| formula | space group | case | lab value | method | remark | result |
|---|---|---|---|---|---|---|
| CuNOF₄ | C2/m, monoclinic | - | - | r2SCAN+rVV10 | - | atomic volume 11.7 Å³/atom |
| SnZrO₄ | Cmmm, orthorhombic | temperature: 300 | - | Boltzmann equation in r2SCAN | - | average lattice thermal conductivity at room temperature from the Boltzmann transport equation with r2SCAN 29.47 W/m-K; lattice thermal conductivity along the least conductive direction at room temperature (r2SCAN) 23.7 W/m-K; anisotropy factor κ_lat(max)/κ_lat(min) at room temperature from the BTE with the r2SCAN meta-GGA 1.66; average relative linewidth ⟨Γ/ω⟩ at room temperature from the r2SCAN phonon Boltzmann equation 1.30 %; proportion of κ_L due to wave-like phonon tunnelling at room temperature (Boltzmann equation, r2SCAN) 1.00 % |
| Bi₄Cu₂Co₂Hf₃ | P4̄m2, tetragonal | - | - | r2SCAN | - | elastic shear modulus 54 GPa; Young's modulus E 138 GPa |
| W₃Ti | R3̄m, rhombohedral | - | - | r2SCAN | - | calculated bandgap energy 0.00 eV |
| Bi₄Cd | R3̄m, rhombohedral | - | - | r2SCAN, intrinsic part, bands filled at 300 K | - | spin Hall conductivity (r2SCAN) 773 ħ/e S/cm; SHC for spin along the spin-current direction (r2SCAN) 365 ħ/e S/cm |
| AlMgCaLiS₄ | Pc, monoclinic | (010) surface | - | PBEsol | - | γ_surf 0.30 J/m^2 |
| Sn₂TiO₆ | P4₂/mnm, tetragonal | - | - | r2SCAN | - | calculated density 6.09 g/cm3; signed distance to the hull of all other phases (positive above) 33 meV/atom; E_coh 5.43 eV per atom |
| Bi3Se4 | R-3m | - | formation enthalpy = -204.5 kJ/mol (powder, 298 K, EMF of concentration cells) | vdW-DF3-opt2 | - | formation energy from the elements -0.31 eV per atom |
| AgAl3Sb2Te2 | P-4m2 | temperature: 300 | - | HSE06 | - | c-axis lattice thermal conductivity at room temperature from the Boltzmann transport equation with HSE06 1.93 W/m-K |
| TiPtSb | F-43m | - | - | LDA | - | calculated density 10.44 g/cm3; signed distance to the hull of all other phases (positive above) 135 meV/atom; total density of states (TDOS) at E_F 1.12 per eV per atom |
| CuTiGe | Pnma, orthorhombic | - | - | r2SCAN+rVV10 | - | atomic volume 14.2 Å³/atom |
| NiPt2O6 | C2/c | - | - | r2SCAN+U | - | calculated density 8.02 g/cm3; signed distance to the hull of all other phases (positive above) 101 meV/atom |
| Ca3Ti4N7 | C2/m | (20-3) surface | - | r2SCAN | - | γ_surf 1.24 J/m^2 |
| ZrIn2 | I41/amd | - | - | r2SCAN | - | room-temperature resistivity 23.8 uOhm cm |
| PbSiF₆ | P2/c, monoclinic | - | - | r2SCAN+rVV10 | - | magnetic moment 0.00 μ_B/atom |
| Zn₄GeO₆ | I4̄2d, tetragonal | temperature: 300, bands: hse06, carriers: electrons, doping: 19 | - | strained cells' stresses (r2SCAN) | - | longitudinal elastic modulus (AMSET input) 164 GPa |
| PtNiO₃ | R3̄, rhombohedral | temperature: 300, mass of: Pt, mass: 58.7 | - | Boltzmann equation in r2SCAN+U, with Pt's mass set to 58.7 | without scattering by spins | b-axis κ_L at room temperature (r2SCAN+U, phonon BTE, one element's mass altered) 27.41 W/m-K; κ_ph ∥ c (300 K, phonon BTE, r2SCAN+U, mass of one atomic species changed) 19.98 W/m-K |
| CaZn2As2 | P-3m1 | - | density = 5.06 g/cm³ (CaAl2Si2 type, X-ray density, X-ray diffraction) | r2SCAN | - | calculated density 5.12 g/cm3; signed distance to the hull of all other phases (positive above) -95 meV/atom; E_coh 2.96 eV per atom |
| Zr₂ScB₄N | R3m, rhombohedral | spin-orbit: if heavy | - | r2SCAN | - | r2SCAN electron-phonon resistivity at room temperature in the lowest-resistivity direction, including any SOC correction 11.09 uOhm cm; resistivity along the most resistive direction divided by that along the least resistive (r²SCAN, any spin-orbit correction included) 1.14; electrical resistivity due to phonon scattering at 77 K in the Ziman approximation, using r2SCAN with any correction for spin-orbit interaction 0.45 uOhm cm; (1/ρ)(dρ/dT) of the phonon-limited resistivity at room temperature in r2SCAN with any SOC correction 0.527 % per K; Drude scattering time τ at room temperature 34.1 fs; ħω_p (r²SCAN) 3.52 eV |
| TmTh2Pt2AgPbSn2 | P3m1 | - | - | HSEsol | - | formation energy from the elements -0.99 eV per atom |
| Pb4Sn2TaAsO13 | Pc | - | - | r2SCAN | - | magnetic moment 0.00 μ_B/atom |
| W₂V₂BiSmO₁₂ | P2₁, monoclinic | - | - | r2SCAN+U | - | elastic shear modulus 66 GPa; Young's modulus E 171 GPa |
| Ni7Zn | Fm-3m | - | - | PBEsol | - | average current spin polarisation with electron–phonon scattering alone 64 %; maximum spin polarization of the phonon-limited current over all directions 64 %; magnitude of the mean phonon-limited current spin polarization 64 %; electrical resistivity due to phonon scattering at room temperature along the least resistive direction 3.27 uOhm cm |
| Ag₂BaO₂ | I4₁/amd, tetragonal | carriers: electrons | - | a thermal average over PBEsol's bands (fitted to HSE06's) | - | electron conductivity effective mass (HSE06) 0.828 m_e |